Computed values

| crystal | symmetry | case | method | remark | result | observed |
|---|---|---|---|---|---|---|
| Au1 Mo1 | Cmme | using the NbAu cell parameters | vdW-DF3-opt1 | doubtful | density of states within about 0.2 eV of the Fermi energy 0.861 states/eV per atom | - |
| CN6O | Pnma | at 4 GPa | rVV10 | without LO-TO splitting | ω$_{max}$(Γ) 2199 cm^-1 | - |
| Cs1 F8 P2 Rb1 | C2 | - | PBEsol | - | ΔH$_{f}$ -2.5 eV atom⁻¹ | - |
| Ca1 O6 Sn1 Y2 | R3 | biaxial ε$_{∥}$ = +3%, (10-10) plane | MACE-MPA-0 (machine-learned potential) | without LO-TO splitting | ω$_{max}$(Γ) 545 cm^-1 | - |
| ordered Cd$_{0.5}$Zn$_{0.5}$O | P-4m2 | - | PET-OMAD-S (machine-learned potential) | - | stiffness matrix element C44 37.00 GPa; Poisson's ratio (Hill) 0.399; v$_{L}$ (polycrystal) 4.983 km/s; v$_{t}$ (polycrystal) 2.042 km/s; Debye temperature Θ$_{D}$ from the average sound velocity 286.8 K | - |
| Mo1 S3 Sn2 Te3 | P3m1 | - | r2SCAN-L | doubtful: it includes the strain energy of another functional's geometry | ΔH$_{f}$ -0.2 eV atom⁻¹ | - |
| Cs2H2SSe | Pm | - | PBEsol | without LO-TO splitting | ω$_{max}$(Γ) 2568 cm^-1 | - |
| Ag1 S1 Se1 Y1 | R-3m | - | MACE-MPA-0 (machine-learned potential) | - | polycrystalline shear modulus in the Voigt-Reuss-Hill approximation 16.46 GPa; polycrystalline Young's modulus (Hill) 45.03 GPa; stiffness matrix element C11 79.09 GPa; stiffness matrix element C12 56.69 GPa; stiffness matrix element C13 40.35 GPa; stiffness matrix element C33 79.99 GPa | - |
| Ga2Al2N3P | Cmm2 | - | r2SCAN | - | conduction-band effective mass 0.25 mₑ | - |
| In1 La1 Se2 | Pmn2$_{1}$ | - | AM05 | - | volume 26 Å³ per atom | - |
| ordered Cd$_{0.75}$Hg$_{0.25}$Te | Pm | - | HSE06 | - | calculated direct gap E$_{g}$,dir 1.046 eV | Cd0.75Hg0.25Te (alloy, F-43m): optical gap = 1.03 eV (film, electrodeposited, annealed at 300 C, optical absorption) |
| 2H-WS$_{2}$ | P6$_{3}$/mmc | [11-20] axis strained uniaxially by +2% | r2SCAN+D3(BJ) | - | ΔE vs. the undeformed cell 5.052 meV per atom; uniaxial stress σ (positive in tension) 4.495 GPa | - |
| La4 O8 Pd3 | I4/mmm | biaxial ε$_{∥}$ = +0.8%, (001) plane | MACE-MPA-0 (machine-learned potential) | without LO-TO splitting | ω$_{max}$(Γ) 519 cm^-1 | - |
| Hg1 S2 Sn1 | P3m1 | - | HSE06 | doubtful: it relaxed to a cell whose proportions differ from the given one's by over 8%; without LO-TO splitting | ω$_{max}$(Γ) 359 cm^-1 | - |
| Y3Au2Zn | P4/mmm | - | PBEsol | - | in-plane ρλ product 13.31 10⁻¹⁶ Ω m²; out-of-plane (c-axis) ρλ product 16.09 10⁻¹⁶ Ω m²; Poisson's ratio (Hill) 0.313; v$_{L}$ (polycrystal) 3.817 km/s; v$_{t}$ (polycrystal) 1.990 km/s; Debye temperature Θ$_{D}$ from the average sound velocity 236.1 K | - |
| Be4 O3 S1 | Amm2 | biaxial ε$_{∥}$ = +2%, (001) plane | r2SCAN+D3(BJ) | - | volume 9 Å³ per atom | - |
| As3 Ga3 N1 Sb1 | Pm | - | HSE06 | - | volume 21 Å³ per atom | - |
| Cs1 K1 Li2 Te2 | P-3m1 | - | TM | - | calculated direct gap E$_{g}$,dir 2.558 eV | - |
| Ti2CSi | Imm2 | - | HSE03 | - | calculated band gap 0.0 eV | - |
| Ca1 Cl1 O1 | C2/m | - | PBEsol+D3 | doubtful | conduction-band effective mass 1.34 mₑ | - |
| Y2AlSi2 | Immm | -0.5% biaxial strain in the (001) plane | r2SCAN | - | longest center-to-vertex distance in the Si coordination polyhedron 2.611 Å; strain along the (001) plane normal 0.289 % | - |
| In1 Pd1 Zr2 | P4/mmm | - | N12 | - | ΔH$_{f}$ -0.5 eV atom⁻¹ | - |
| ordered Zr$_{0.5}$Ti$_{0.5}$Au$_{4}$ | P4/m | - | PBEsol+DMFT | - | highest long-lived on-site d-electron moment in the paramagnetic (PM) phase 0.382 μB; largest instantaneous d-shell moment m$_{inst}$ 1.685 μB; quasiparticle mass renormalization 1.222 | - |
| Cd2 O4 Si1 | I4/mmm | - | HSE06 | - | calculated direct gap E$_{g}$,dir 3.715 eV | - |
| Al1 Cu2 Ga3 O8 | R-3m | - | PBEsol | - | cell length a 5.881 Å; lattice parameter c 14.14 Å; density ρ 5.780 g/cm3; average nearest-neighbor distance 1.945 Å | - |
| Z phase (TaCrN) | - | - | OFR2 | - | density of states within about 0.2 eV of the Fermi energy 0.355 states/eV per atom | - |
| fluorite-type SiO$_{2}$ | - | - | PET-OMAD-S (machine-learned potential) | - | volume 8 Å³ per atom | SiO2 (P3221): volume = 12.57 Å³/atom (diffraction) |
| Al4 Ga3 In1 N8 | P3m1 | - | PBEsol | - | ΔH$_{f}$ -0.9 eV atom⁻¹ | - |
| As1 Ga2 In2 Sb3 | P3m1 | biaxial ε$_{∥}$ = +1.5%, (0001) plane | PBEsol | - | lowest optical phonon frequency at Γ (imaginary shown as negative) 29.74 cm^-1 | - |
| Al1 B2 Ga1 N4 | Cm | biaxial ε$_{∥}$ = -2.4%, (100) plane | SevenNet-l3i5 (machine-learned potential) | - | volume 8 Å³ per atom | - |
| As2 Bi4 S3 Se1 | Cm | - | SevenNet-l3i5 (machine-learned potential) | - | polycrystalline shear modulus in the Voigt-Reuss-Hill approximation 9.69 GPa; polycrystalline Young's modulus (Hill) 24.60 GPa; max. Γ phonon freq. (computed cell) 244.1 cm^-1; energy of mixing ΔE$_{mix}$ (reference states: Bi$_{2}$AsS$_{2}$ and Bi$_{2}$AsSe$_{2}$, both in space group C2/m) 2.460 meV per atom; Poisson's ratio (Hill) 0.269; v$_{L}$ (polycrystal) 2.103 km/s | - |
| Zr2AlN | R-3m | - | MS0 | - | ΔH$_{f}$ -1.1 eV atom⁻¹ | - |